HgZn3S2Se2 (space group P3m1) | LDA | second-order elastic constant C13 47.43 GPa | second-order elastic constant C33 136.6 GPa | second-order elastic constant C44 23.04 GPa | ν_VRH 0.333 | longitudinal acoustic velocity (polycrystalline average) 4.279 km s⁻¹ | transverse elastic wave velocity in the polycrystal 2.139 km s⁻¹
Sb (space group Fm-3m) | LDA | volume 26 Å^3/atom [observed: volume 24.49 Å³/atom (diffraction)]
TlGeN2 (space group P63/mmc, hexagonal) | PET-MAD-S 1.6 (machine-learned potential) | volume 16 Å^3/atom
HfTi2C3 (space group I4/mmm, tetragonal) | PBE | formation energy per atom -0.9 eV/atom